When PbMoO4 (I41/a) is measured, the thermal conductivity is 1.5 W/(m K) (295 K, quoted from Pinnow et al.). With DFT-r2SCAN, we obtain for PbMoO<sub>4</sub> (lead molybdenum oxide) [P2<sub>1</sub>/c] (temperature: 300) a r2SCAN Boltzmann-transport lattice thermal conductivity κ<sub>l</sub> along the best-conducting direction at room temperature of 0.86 W/m-K, a κ<sub>L</sub> (avg., isotopically pure, 300 K, r2SCAN-BTE) of 0.70 W/m-K, a four-phonon scattering fraction for heat-carrying modes at room temperature from the Boltzmann transport equation with r2SCAN of 19.7 %, a phonon mean free path at which the normalized cumulative κ<sub>L</sub> reaches 0.5 (BTE with r2SCAN, T = 300 K) of 0.8 nm, a κ<sub>L</sub> along a at room temperature (BTE, r2SCAN) of 0.52 W/m-K and a r2SCAN lattice thermal conductivity κ<sub>L</sub> in the b direction at room temperature from the phonon Boltzmann equation of 0.86 W/m-K. With DFT-HSE06, we obtain for DySc2Ta3N6 [P63/mcm] (remark: 4f levels left out) a theoretical band gap of 0.00 eV. Calculations on CaGdCo<sub>4</sub>As<sub>4</sub> [P4/mmm] with DFT-r2SCAN (remark: the magnetic order is undecided) yield a largest atomic magnetic moment of 7.07 μ_B, a μ_0M_s of 0.77 T, a magnitude of the spin polarization at the Fermi level of 11 % and an energetic preference for ferromagnetism over the lowest-lying alternative ordering of 2 meV per magnetic atom. Calculations on LiAlSiS4 [I-4] with r²SCAN+rVV10 yield a mean atomic volume of 20.9 Å^3/atom. With the RPA on the rivals' mixture (on r²SCAN's orbitals), we obtain for LaSnBi [Cmcm] a ΔE<sub>RPA</sub> relative to the competing phase mixture of -39 meV per atom. With r²SCAN+rVV10, we obtain for MoB<sub>2</sub>S<sub>4</sub> [P3m1] a bulk modulus B of 58 GPa. With DD-r²SCANH with spin-orbit coupling, we obtain for RaAg<sub>2</sub>GeO<sub>4</sub> [I222] a theoretical band gap of 2.38 eV. Calculations on Be<sub>3</sub>P<sub>2</sub> (triberyllium diphosphide) [P4<sub>2</sub>/mcm] with DFT-r2SCAN yield a mean atomic volume of 13.2 Å^3/atom. Calculations on CoRhP [F-43m] with DFT-r2SCAN yield an elastic shear modulus of 95 GPa and a Young's modulus of 252 GPa. Calculations on Cu<sub>2</sub>GeO<sub>3</sub> [P-1] with DFT-r2SCAN yield a theoretical band gap of 0.00 eV. With DFT-r2SCAN, we obtain for MnRu4Ga2Ge6 [I4122] a crystal density of 8.82 g/cm3, a decomposition energy ΔE<sub>d</sub> (compound minus competing phases) of 63 meV per atom, a cohesive energy E<sub>c</sub> of 4.66 eV atom⁻¹ and a total density of states (TDOS) at E<sub>F</sub> of 0.17 per eV per atom. Calculations on DyGaTe [P-3m1] with DFT-r2SCAN yield a resistivity ρ at 300 K of 97.1 uOhm cm. With r²SCAN+rVV10, we obtain for AgGeSbO<sub>5</sub> [Pna2<sub>1</sub>] an E<sub>form</sub> of -1.40 eV atom⁻¹. With DFT-r2SCAN, we obtain for La<sub>6</sub>YCd [P-6] a mean atomic volume of 34.7 Å^3/atom. Calculations on Ir2Si3S3 [R-3] (temperature: 900, bands: hse06, carriers: holes, doping: 19) with r²SCAN's bands fitted to HSE06's (with spin-orbit coupling) yield an electronic band gap used (HSE06 hybrid functional, spin-orbit effects included) of 1.76 eV. With DD-r²SCANH with spin-orbit coupling, we obtain for OsN<sub>3</sub>F<sub>2</sub> [P-1] a bandgap difference (lowest direct − fundamental, DD-r2SCANH) of 0.05 eV. With r²SCAN+rVV10, we obtain for Li<sub>3</sub>Se<sub>4</sub> [P-6m2] a crystal density of 3.88 g/cm3, a cohesive energy E<sub>c</sub> of 3.05 eV atom⁻¹ and a total density of states (TDOS) at E<sub>F</sub> of 0.356 per eV per atom. With r²SCAN+rVV10, we obtain for KZnP [P63/mmc] an E<sub>form</sub> of -0.58 eV atom⁻¹. With r²SCAN+rVV10, we obtain for the (10-14) surface of Pb2SeS [R-3m] a surface energy per unit area of 0.38 J m-2. Calculations on scheelite SrWO4 [I41/a] with DFT-r2SCAN yield a mean atomic volume of 14.7 Å^3/atom. With DFT-r2SCAN, we obtain for Sc<sub>2</sub>CuN [P4/nmm] an E<sub>form</sub> of -1.16 eV atom⁻¹. With r²SCAN+rVV10, we obtain for pyrite-type MgTe2 [Pa-3] a theoretical band gap of 1.34 eV. Calculations on Zr<sub>2</sub>CuGa<sub>3</sub> [Cm] with DFT-r2SCAN yield a ρ<sub>ph</sub>(300 K) along the most conductive axis of 21.17 uOhm cm. With DFT-r2SCAN, we obtain for the (010) surface of PdH [Pbam] a surface energy per unit area of 1.01 J m-2. With DFT-r2SCAN, we obtain for MnPtSi [F-43m] a mean atomic volume of 16.5 Å^3/atom. Calculations on CaCuPt2O6 [Cmmm] (temperature: 300, mass of: Cu, mass: 195.0) with Boltzmann equation in r²SCAN, with Cu's mass set to 195 (remark: without scattering by spins) yield an orientation-averaged phonon thermal conductivity at room temperature from the Boltzmann transport equation using r²SCAN and a modified mass for one element of 31.94 W/m-K, a lattice thermal conductivity along the most conductive direction at room temperature (BTE, r2SCAN, atomic mass of one element changed) of 44.31 W/m-K, a κ<sub>lat</sub> along the lowest-conductivity axis (T = 300 K, BTE, r²SCAN, mass of one atomic species changed) of 22.77 W/m-K, a κ<sub>L</sub>,max/κ<sub>L</sub>,min at room temperature (r²SCAN, BTE, mass of one element modified) of 1.95, an orientationally averaged lattice thermal conductivity κ<sub>l</sub> at room temperature with monoisotopic elements and mass substitution on one species (Peierls–Boltzmann equation, r2SCAN) of 33.32 W/m-K and a κ<sub>L</sub> along a at room temperature (BTE, r2SCAN, one element's mass modified) of 28.75 W/m-K. With DFT-r2SCAN, we obtain for NdCu₂BS₄ [P3₁21] a mean atomic volume of 17.4 Å^3/atom. Calculations on CaB<sub>2</sub>C<sub>16</sub> [Cm] with DFT-r2SCAN yield an elastic shear modulus of 85 GPa and a Young's modulus of 202 GPa. With r²SCAN, with a core hole, we obtain for Cs4GaAlBi4 [P21/m] (element: Bi) a mean E<sub>B</sub>(Bi 4f7/2) with the core hole included of 156.06 eV and a range of Bi 4f7/2 core-level binding energies across sites of 0.29 eV. With r²SCAN with spin-orbit coupling, we obtain for Ag2MgTe2 [Fdd2] a valley splitting energy at the top of the valence band with the r2SCAN meta-GGA of 0.000 meV. With DFT-r2SCAN, we obtain for Sc<sub>3</sub>GaN [Pm-3m] (spin-orbit: if heavy) a lowest principal value of ρ<sub>e</sub>-ph at room temperature from r2SCAN with any correction for spin-orbit interaction of 22.03 uOhm cm, a maximum-to-minimum directional resistivity ratio from r2SCAN with any spin-orbit coupling correction of 1.00, a r2SCAN Ziman electron-phonon resistivity at 77 K, SOC-corrected where applicable of 1.85 uOhm cm, a temperature coefficient of the phonon-limited resistivity at room temperature (r2SCAN, with any spin-orbit correction) of 0.418 % per K, a τ<sub>Drude</sub> (300 K, r2SCAN, SOC-corrected where applicable) of 23.0 fs and a Drude plasma energy at the r2SCAN level, with any correction for the spin-orbit interaction of 3.11 eV. Calculations on MoPt<sub>2</sub> [Immm] with DFT-PBEsol yield a resistivity ρ at 300 K of 14.2 uOhm cm.